GaAl₂ (space group #164), -1.2% (0001) biaxial strain by PBEsol (remark: doubtful: the k-mesh, or the interpolation on it, may be too coarse) → volume 16 Å³ per atom
AlCu (space group #2), uniaxial strain ∥ [001]: +2% by r²SCAN → volume 14 Å³ per atom [expt.: unstrained AlCu (C2/m): volume 14.03 Å³/atom (diffraction)]
MgSc (space group #221) by PET-OMAD-S (machine-learned potential) → volume 23 Å³ per atom
body-centered cubic Ta by rev-vdW-DF2 → volume 18 Å³ per atom [expt.: volume 18.01 Å³/atom (diffraction)]
zinc-blende CdS (space group F-43m), at 4 GPa by Stillinger-Weber (force field) → volume 23 Å³ per atom [expt.: CdS (F-43m) at ambient pressure: volume 24.81 Å³/atom (diffraction)]
Zr2P3I3 (space group Pm) by PBE+D3(BJ) → volume 25 Å³ per atom
Pb₂SSe (space group #156) by PET-OMAD-S (machine-learned potential) → volume 33 Å³ per atom
alpha-BiI (space group C2/m), started as C2/m (form 2) by PBE+D3(BJ) → volume 39 Å³ per atom [expt.: volume 39.31 Å³/atom (diffraction)]
Ge₃Si₅ (space group #156) by PBEsol → volume 21 Å³ per atom
CdZnO2 (space group P3m1) by SevenNet-0 (machine-learned potential) → volume 15 Å³ per atom
Cs₂AuCuO₂ (space group #12) by MACE-MPA-0 (machine-learned potential) → volume 29 Å³ per atom
CdZn₄Te₅ (space group #119) by Stillinger-Weber (force field) → volume 29 Å³ per atom
SrCaTi₂O₆ (space group #121) by PBEsol → volume 11 Å³ per atom
CdZn₅S₃Se₃ (space group #8), +3% (100) biaxial strain by Stillinger-Weber (force field) → volume 23 Å³ per atom
Ru₃Co₃Al₂ (space group #187) by SevenNet-l3i5 (machine-learned potential) → volume 13 Å³ per atom
TiCoSi (space group #189), -1.5% (0001) biaxial strain by PBEsol → volume 12 Å³ per atom
TiW₂ (space group #69) by PET-MAD-S 1.6 (machine-learned potential) → volume 16 Å³ per atom
CoAl₄ (space group #87), uniaxial strain ∥ [001]: -0.8% by PBEsol → volume 14 Å³ per atom
L11 NiCu (space group #166) by r2SCAN+rVV10 → volume 11 Å³ per atom
Ba₂CdHgTe₄ (space group #31) by MACE-MPA-0 (machine-learned potential) → volume 40 Å³ per atom
Ru₂PtNi (space group #10), at a pressure of 3 GPa by PET-OMAD-S (machine-learned potential) → volume 13 Å³ per atom
NiCo₂B (space group #62) by MACE-MPA-0 (machine-learned potential) → volume 9 Å³ per atom
GdAlO3 (space group Pm-3m) by PBE → volume 10 Å³ per atom [expt.: GdAlO3 (Pnma): volume 10.38 Å³/atom (295 K, diffraction)]
CoSe (space group #194), at a pressure of 3 GPa by PBE → volume 14 Å³ per atom [expt.: CoSe (P63/mmc) at ambient pressure: volume 15.12 Å³/atom (diffraction)]
PtAl₄ (space group #68) by PBE → volume 18 Å³ per atom
cubic perovskite SrZrO₃ by PBEsol → volume 14 Å³ per atom [expt.: SrZrO3 (Pnma): volume 13.79 Å³/atom (diffraction)]
SbGaS₂Te (space group #44), at a pressure of 4 GPa by r²SCAN → volume 27 Å³ per atom
PbPSe3 (space group P21/c) by PBEsol → volume 25 Å³ per atom
SrHfMn₂Ga₁₀ (space group #47) by LDA → volume 16 Å³ per atom
TaRuN₂ (space group #174) by PBEsol → volume 11 Å³ per atom
HfTiMo₂S₈ (space group #12) by PET-MAD-S 1.6 (machine-learned potential) → volume 19 Å³ per atom
gamma′-Fe₄N by BLYP → volume 11 Å³ per atom [expt.: Fe4N (P-43m): volume 10.89 Å³/atom (diffraction)]